Simulation summary

Crystal	Symmetry	Case	Theory	Calculated bandgap [eV]	measured
Tl3ZnBr5	I4/mcm, tetragonal	-	DD-RSH-CAM with spin-orbit coupling	4.07	-
cesium tetrafluoroargentate(III)	C2/m, monoclinic	-	r2SCAN meta-GGA	2.43	-
Li2BeB2O5	C2221, orthorhombic	-	HSE06 hybrid DFT	8.82	-
Cs2PbSnI6	Fm-3m	start: HSE06	GW (G₀W₀@HSE06)	1.68	CsPb0.5Sn0.5I3 (alloy, Pnma): band gap = 1.34 eV (film, optical absorption)
Ag2TeS3	Cc, monoclinic	-	HSE06 hybrid DFT	2.27	-
Lu2Fe24C	P4/mmm, tetragonal	-	r2SCAN meta-GGA	0.00	-
KCr2OF5	P4/mmm, tetragonal	-	r2SCAN+U	2.08	-
AgBS3	P21/c, monoclinic	-	HSE06 hybrid DFT	2.40	-
Cs2LiInH6	P-3m1, trigonal	-	r2SCANh	2.84	-
ThNiSi2	Cmcm	-	BEEF-vdW	0.00	-
Li4NbS2Cl3	P63/mmc, hexagonal	-	HSE06 hybrid DFT	1.43	-
CdSbO2F	P4/nmm, tetragonal	-	r2SCAN meta-GGA	1.65	-
Cs2Al2S3Br2	P-43m, cubic	-	DFT (PBE)	3.20	-
LaCuAl3	I4mm	-	r2SCAN meta-GGA	0.00	-
RhTeI	P3m1, trigonal	-	HSE06 hybrid DFT	0.89	-
BeZnB4C4	Pm	-	HSE06 hybrid DFT	1.06	-
barium metatantalate	P-31m, trigonal	-	HSE06 hybrid DFT	5.97	BaTa2O6 (orthorhombic): band gap = 4.1 eV
lead scandium antimonate	R3, rhombohedral	-	HSE06 hybrid DFT	4.09	-
Bi3O3SCl	P4/nmm	-	HSE06 hybrid DFT	1.68	-
lithium niobate	R-3, rhombohedral	-	HSE06 hybrid DFT	5.66	LiNbO3 (ferroelectric, R3c): optical gap = 3.78 eV (direct, optical absorption)
V2Cl5F	Fdd2, orthorhombic	-	r2SCAN+U	1.58	-
MnFeO2	R-3m, rhombohedral	-	r2SCAN meta-GGA	0.54	-
Cs5AuP2	R-3m	-	HSE06 hybrid DFT	1.30	-
Ba4Cu2Hg2O9	Pmmm	-	r2SCAN meta-GGA	0.00	-
Ni2Se3S	P2/m	-	r2SCAN meta-GGA	0.24	-
Cs3AgSe2	R-3c, rhombohedral	-	HSE06 hybrid DFT	2.72	-
Cs2CdGeI6	R3m, rhombohedral	-	HSE06 hybrid DFT	1.31	-
NaPF6	P-31c	-	r2SCAN meta-GGA	8.64	-
K3Cu2O4	Cmcm, orthorhombic	-	HSE06 hybrid DFT	2.21	-
Ba2CdO2S	R3m, rhombohedral	-	HSE06 hybrid DFT	3.08	-
antimony trisulfide	R-3m, rhombohedral	-	HSE06 hybrid DFT	0.79	Sb2S3 (orthorhombic, Pnma): band gap = 1.7 eV (300 K)
Li4CoMn2N3	C2, monoclinic	-	r2SCAN+rVV10	0.52	-